{"compound": "La₄Li₄SiGe₃", "space_group": "C2", "method": "DFT (PBEsol)", "V/N [Å^3/atom]": 22.9}
{"compound": "Fe₃Pt₂", "space_group": "P3̄m1", "method": "MACE-MPA-0 (machine-learned potential)", "E_f [eV per atom]": 0.15}
{"compound": "CaPdO₃", "space_group": "P6₃/mmc", "system": "P = 4 GPa", "method": "DFT (r2SCAN)", "computed Eg^dir [eV]": 1.924}
{"compound": "W₃Pd₂", "space_group": "I4/mmm", "system": "(110) biaxial strain, ε = +1%", "method": "DFT-LDA", "computed energy band gap [eV]": 0.00}
{"compound": "WRu₈", "space_group": "I4/mmm", "method": "DFT (r2SCAN)", "a [Å]": 8.089, "lattice constant c [Å]": 3.800, "ρ_calc [g cm⁻³]": 13.25, "average distance from each atom to its closest neighbor [Å]": 2.672, "minimum first-shell coordination distance d_min of Ru [Å]": 2.660, "longest Ru bond length in the first coordination shell [Å]": 2.728}
{"compound": "CuInSn2O6", "space_group": "R3", "system": "-1% uniaxial strain along [11-20]", "method": "DFT (r2SCAN)", "V/N [Å^3/atom]": 12.4}
{"compound": "Ni₃AgCu₂", "space_group": "P3m1", "method": "DFT (r2SCAN)", "E_f [eV per atom]": 0.16}
{"compound": "TiZr₂C₂", "space_group": "Immm", "method": "hybrid DFT (HSE06)", "remark": "without LO-TO splitting", "maximum zone-center phonon frequency (no LO-TO splitting) [cm-1]": 630}
{"compound": "SrAg₂SnS₃Se", "space_group": "P1", "system": "ε_[010] = +0.75%, uniaxial", "method": "PET-OMat-S (machine-learned potential)", "V/N [Å^3/atom]": 25.7}
{"compound": "Hf9Ta2NbO3", "space_group": "P-3m1", "system": "-2.25% uniaxial strain along [0001], other dimensions held", "method": "DFT (r2SCAN)", "average distance from each atom to its closest neighbor [Å]": 2.374, "minimum first-shell coordination distance d_min of O [Å]": 2.196, "longest O bond length in the first coordination shell [Å]": 2.199}
{"compound": "TaWCo2", "space_group": "P21/m", "method": "DFT (PBEsol)", "density of states within about 0.2 eV of the Fermi energy [states/eV per atom]": 0.865}
{"compound": "Li₄Nb₄SO₇", "space_group": "Cm", "method": "BEEF-vdW", "harmonic mean of the directional hole effective masses [mₑ]": 0.758}
{"compound": "Cd₂Hg₃ZnS₆", "space_group": "Cm", "method": "MACE-MPA-0+D3(BJ) (machine-learned potential)", "remark": "without LO-TO splitting", "maximum zone-center phonon frequency (no LO-TO splitting) [cm-1]": 298}
{"compound": "HgMg₄S₃Se₂", "space_group": "Imm2", "method": "DFT (PBEsol)", "harmonic mean of the directional hole effective masses [mₑ]": 0.568}
{"compound": "As2O2Se", "space_group": "I4/mmm", "method": "MACE-MPA-0 (machine-learned potential)", "remark": "without LO-TO splitting", "maximum zone-center phonon frequency (no LO-TO splitting) [cm-1]": 472}
{"compound": "Ni₃CuAl₃", "space_group": "R3m", "method": "EAM (force field)", "remark": "doubtful: it relaxed to a cell whose proportions differ from the given one's by over 8%; without LO-TO splitting", "maximum zone-center phonon frequency (no LO-TO splitting) [cm-1]": 298}
{"compound": "Ag2HgSnSTe3", "space_group": "Cm", "system": "-1.6% biaxial strain in the (010) plane", "method": "GW (G0W0 from r2SCAN)", "remark": "doubtful", "computed energy band gap [eV]": 0.25}
{"compound": "CrNi₈", "space_group": "I4/mmm", "method": "PET-OMat-S (machine-learned potential)", "C44 [GPa]": 137.7, "Poisson's ratio (Voigt–Reuss–Hill average)": 0.289, "polycrystalline P-wave velocity [km/s]": 6.026, "transverse sound velocity vt of the polycrystalline aggregate [km/s]": 3.284, "Debye temperature derived from elastic moduli [K]": 493.3}
{"compound": "Mn3Ni", "space_group": "Pm-3n", "method": "PET-OMat-S (machine-learned potential)", "polycrystalline P-wave velocity [km/s]": 5.274, "transverse sound velocity vt of the polycrystalline aggregate [km/s]": 3.189, "Debye temperature derived from elastic moduli [K]": 474.2}
{"compound": "Ba₅Bi₂OSe", "space_group": "P4/mmm", "method": "DFT-LDA", "harmonic mean of the directional hole effective masses [mₑ]": 0.152}
{"compound": "21R-SiC", "system": "under +2.25% shear between [11̄00] and [112̄0]", "method": "GFN1-xTB (tight binding)", "computed energy band gap [eV]": 2.07, "experimental value": "unstrained SiC (21R, R3m): band gap 2.86 eV (exciton energy gap, at 4.2 or 6 K)"}
{"compound": "Cs₂FeSe₂O₆", "space_group": "R3̄m", "method": "DFT (r2SCAN)", "V/N [Å^3/atom]": 17.6}
{"compound": "Nb₄HgC₂As", "space_group": "P6̄m2", "method": "DFT (r2SCAN)", "E_f [eV per atom]": -0.62}
{"compound": "vacancy-ordered double perovskite Cs₂PtCl₆", "method": "GW (G0W0 from r2SCAN)", "computed Eg^dir [eV]": 4.551, "experimental value": "optical gap 2.16 eV (powder)"}